Simulation summary

Ti4TaN3 (R-3m); r²SCAN; calculated band gap 0.0 eV
YTc6Si2 (I4/mmm); r2SCAN+rVV10; net magnetic moment 0.0 μB per atom
MgSi10C10 (R3m); HSE06; formation energy -0.2 eV per atom
Y2BiS (R-3m), spin-orbit: if heavy; the Boltzmann equation for a metal (r2SCAN, scaled by Ziman's formula, with PBEsol's spin-orbit correction); phonon-limited resistivity at 77 K by Ziman's formula in r2SCAN, with any correction for spin-orbit coupling 10.78 μΩ cm
H8SiBC4N (P-1); r2SCAN+D4; net magnetic moment 0.0 μB per atom
RbNaMgBr2Cl2 (Pmc21); r²SCAN; bulk modulus 23 GPa
Zr2CN (P4/mmm); r²SCAN; spin polarisation of the current, negative for the minority spin 0.00 %; lowest plasma frequency of any direction 6.02 eV; highest plasma frequency of any direction 6.44 eV; resistivity times mean free path 11.5 10⁻¹⁶ Ω m²; resistivity times mean free path, along the best axis 10.9 10⁻¹⁶ Ω m²; resistivity times mean free path, along the worst axis 11.9 10⁻¹⁶ Ω m²
Sn3W2O9 (P-1); r²SCAN; density 5.19 g/cm³; energy above competing phases 57 meV/atom; cohesive energy 5.54 eV/atom
CaAgBiTe3 (R3m); HSE06; calculated band gap 1.0 eV
ZrMoTeSeS2 (P-3m1), temperature: 300, bands: hse06, doping: 20; Boltzmann transport with scattering in proportion to the density of states (r2SCAN's bands fitted to HSE06's, with spin-orbit coupling); Seebeck coefficient with 10²⁰ electrons per cm³ at 300 K, with scattering in proportion to the density of states -138 μV/K; Seebeck coefficient with 10²⁰ holes per cm³ at 300 K, with scattering in proportion to the density of states 75 μV/K
(10-17)-oriented Ca3Al2C2O2 surface (R-3m); r²SCAN; surface energy 1.1 J/m²
HfGeTe4 (Cm); rev-vdW-DF2; formation energy -0.4 eV per atom
KCuO2 (potassium cuprate(III)) (Cmcm), temperature: 300; Boltzmann equation in r2SCAN+U; mean lattice thermal conductivity at 300 K by the Boltzmann equation in r2SCAN+U 6.22 W/(m K); lattice thermal conductivity in r2SCAN+U at 300 K in the worst direction 2.04 W/(m K); ratio of the lattice thermal conductivity in r2SCAN+U at 300 K in the best direction to that in the worst 6.5; mean width of the phonons, as a share of their frequency, in r2SCAN+U at 300 K 2.5 %; share of the lattice thermal conductivity that is tunnelling between modes at 300 K by the Boltzmann equation in r2SCAN+U 4.09 %
(0001)-oriented Bi2SF4 surface (R3m); r2SCAN+rVV10 (remark: may be polar); surface energy 1.2 J/m²
RuB2 (Pmmn), spin-orbit: if heavy; linear response in r2SCAN; electron-phonon coupling λ 0.39 [lab value: electron–phonon coupling constant = 0.37 (polycrystal, by McMillan's formula, McMillan formula)]
MnFe2Co3 (P-3m1); r²SCAN; volume 11 Å³ per atom
ScNbN2 (C2/m), no spin; r²SCAN; formation energy -1.7 eV per atom
Ca8Mg2NiPt (Imm2); r²SCAN; formation energy -0.2 eV per atom
W3O5(PO4)2 (P21/c); r2SCAN+rVV10; bulk modulus 78 GPa
ZnGa2SiSb4 (I-4), temperature: 300; r2SCAN+rVV10; lattice thermal conductivity in its best direction at 300 K by the Boltzmann equation in r2SCAN 24.15 W/(m K); mean lattice thermal conductivity with one isotope of each element at 300 K by the Boltzmann equation in r2SCAN 23.87 W/(m K); share of the heat-carrying phonons' scattering that is by four-phonon collisions at 300 K by the Boltzmann equation in r2SCAN 14.8 %; free path beyond which half of the heat is carried at 300 K by the Boltzmann equation in r2SCAN 479.9 nm; lattice thermal conductivity along a at 300 K by the Boltzmann equation in r2SCAN 24.15 W/(m K); lattice thermal conductivity along b at 300 K by the Boltzmann equation in r2SCAN 24.15 W/(m K)
NaSrAlTiO5 (C2); HSE06; calculated least direct gap 4.18 eV
Sc3SnN (Pm-3m), spin-orbit: if heavy; the bands' velocities (r2SCAN, with PBEsol's spin-orbit correction); plasma energy in r2SCAN 3.74 eV
ZrTi2Nb2In (P4mm); r²SCAN; calculated band gap 0.0 eV
Ta2Zn3Al14Si (R-3m); r²SCAN; bulk modulus 106 GPa